crystal	symmetry	system	experiment	functional	remark	result
Al2HfN2	C2/m, no. 12	-	-	rVV10	-	density of states within about 0.4 eV of the Fermi energy 0.300 states/eV per atom
LiZnPO4	I-4, no. 82	-	LiZnPO4 (Cc): volume = 12.02 Å³/atom (diffraction)	DFT-PBEsol	-	V/N 11.8 Å³/atom
Pt2BrCl5I2	Cm	-	-	r2SCAN+D3(BJ)	doubtful	effective mass of electrons 0.51 mₑ
TeAsCl	P3m1, no. 156	-	-	DD-r2SCANH	-	computed minimum direct band gap 1.864 eV
CsYHgBr6	P312, no. 149	at 2 GPa	-	HISS	-	computed minimum direct band gap 3.538 eV
YRh2Ga2	Fmmm	-	-	DFT-PBEsol	-	V/N 17.3 Å³/atom
HfCrSi2C4	P3m1, no. 156	-	-	DFT (r2SCAN)	without LO-TO splitting	highest Γ-point phonon frequency 869 cm⁻¹
MgMn2Zn4O7	R3m, no. 160	-	-	SOGGA	not the ground state	magnetization M 0.71 μB/atom
BaBi2O4	Cmcm, no. 63	-	-	HSE12s	-	computed energy band gap 1.81 eV
ordered Mg0.4Hg0.4Zn0.2S	I-4m2, no. 119	-	-	hybrid DFT (HSE06)	-	computed minimum direct band gap 2.107 eV
V6RhGa	Pm-3, no. 200	-	-	vdW-DF3-opt1	-	density of states within about 0.2 eV of the Fermi energy 1.112 states/eV per atom
TiRh2Ni	P4/mmm, no. 123	-	-	DFT-PBEsol	-	elastic stiffness coefficient c13 191.5 GPa; elastic stiffness coefficient c33 345.1 GPa; elastic stiffness coefficient c44 160.1 GPa; isotropic Poisson ratio (VRH) 0.277; vL (polycrystal) 6.435 km s⁻¹; transverse elastic wave velocity in the polycrystal 3.575 km s⁻¹
zircon-type ScVO4	-	-	volume = 11.79 Å³/atom (296 K, diffraction)	DFT-PBEsol	-	V/N 11.6 Å³/atom
YZrInGa	P4mm	-	-	hybrid DFT (HSE06)	-	density of states within about 0.2 eV of the Fermi energy 0.652 states/eV per atom
TiMoCu	P4/nmm, no. 129	+0.75% biaxial strain in the (100) plane	-	hybrid DFT (HSE06)	-	density of states within about 0.2 eV of the Fermi energy 0.383 states/eV per atom
Bi2O2Te	I4/mmm, no. 139	+1.6% biaxial strain in the (110) plane	-	DFT (r2SCAN)	without LO-TO splitting	highest Γ-point phonon frequency 401 cm⁻¹
MgScAu2	P4/mmm, no. 123	-	-	SOGGA	without LO-TO splitting	highest Γ-point phonon frequency 267 cm⁻¹
Li2CrOF5	Cm, no. 8	-	-	PBEsol+U	-	magnetization M 0.11 μB/atom
YHfB4	P6/mmm, no. 191	-	-	DFT-PBEsol	-	B0 212 GPa
SnCGe2	P-4m2	on the lattice of SnSiGe2	-	DFT (LDA)	doubtful	average vF 2.992 10⁵ m/s
L21 YPd2Sn	-	-	-	BEEF-vdW	without LO-TO splitting	highest Γ-point phonon frequency 163 cm⁻¹
BaSe3	Pc, no. 7	-	BaSe3 (P-421m): smallest direct gap = 1.7 eV (powder, optical absorption edge)	r2SCANh+SOC	doubtful: it relaxed to a cell whose proportions differ from the given one's by over 8%	computed minimum direct band gap 1.481 eV
BeZnTe2	P-4m2, no. 115	-0.8% uniaxial strain along [110]	-	PET-OMat-S (machine-learned potential)	-	V/N 26.0 Å³/atom
Ra2YMoO6	Fm-3m	+1.5% biaxial strain in the (001) plane, other dimensions held	-	PET-MAD-S 1.6 (machine-learned potential)	-	E(ε) − E(0) 5.761 meV per atom; avg. in-plane stress (+ = tension) 3.951 GPa